anatase TiO2 with 1 Sn for Ti in 8 formula units, (101) film at 0% biaxial strain, space group P-42m, the ideal anatase cell's axes
functional: r2SCAN+rVV10
remark: not checked against measurements
lattice constant a: 3.792 Å
lattice constant b: 3.792 Å
lattice constant c: 9.702 Å
volume per formula unit: 34.88 Å³

Sc-doped layered hexagonal AlN (8.33% of cation sites, layers held flat), εxx = εyy = 0% referred to the wurtzite phase's (0001) plane, one SQS realization, Al44Sc4N48
functional: LDA
remark: not checked against measurements
lattice constant a: 3.125 Å
lattice constant c: 4.361 Å

Zn-doped wurtzite AlN with 12.5% cation substitution and compensating N vacancies on 4.17% of N sites, σ = 0, single SQS configuration, Al42Zn6N46
functional: LDA
remark: not checked against measurements
lattice constant a: 3.113 Å
lattice constant c: 4.986 Å

orthorhombic CuTe, cell setting with a < b < c
functional: r2SCAN
remark: without dispersion, so weakly bound layers or chains may lie too far apart; the lattice has imaginary phonons at 295 K in one or more functionals
lattice constant a: 3.295 Å
lattice constant b: 3.979 Å
lattice constant c: 7.344 Å
measured: a = 3.149, b = 4.086, c = 6.946 Å (on the paper's own axes)